Cs2BaMo2O8 (R-3m): theory against experiment

Formation energy. Calculations give -2.415 eV/atom with r²SCAN+U. Experiment gives -3067 kJ/mol, or -2.445 eV/atom (formation enthalpy, 298.15 K, solution calorimetry).